Computed values

With PET-OMat-S (machine-learned potential), we obtain for InFe2S2 in I4/mmm a bulk elastic modulus of 48 GPa. With PET-OMat-S (machine-learned potential), we obtain for manganese monogermanide (MnGe) in Pm-3m (at the lattice parameters of MnSi) a bulk elastic modulus of 281 GPa. In experiments on MnGe (cubic B20, P213), the bulk modulus is 106 GPa (powder, neutron diffraction under pressure). With PET-OMAD-S (machine-learned potential), we obtain for AgRb2P in Cmcm a bulk elastic modulus of 22 GPa. With PET-OMAD-S (machine-learned potential), we obtain for GaB2P2Sb in P3m1 a bulk elastic modulus of 106 GPa. Calculations on Zn2Cd2S3Se in P3m1 with DFT (PBEsol) yield a bulk elastic modulus of 65 GPa. Calculations on FeCaSrGeO6 in F-43m with CHGNet 0.3.0 (machine-learned potential) yield a bulk elastic modulus of 146 GPa. Calculations on Sn2InPd4Sb in Pmm2 with PET-OMat-S (machine-learned potential) yield a bulk elastic modulus of 93 GPa. Calculations on MoNbAs3 in C2/m with PET-OMAD-S (machine-learned potential) yield a bulk elastic modulus of 103 GPa.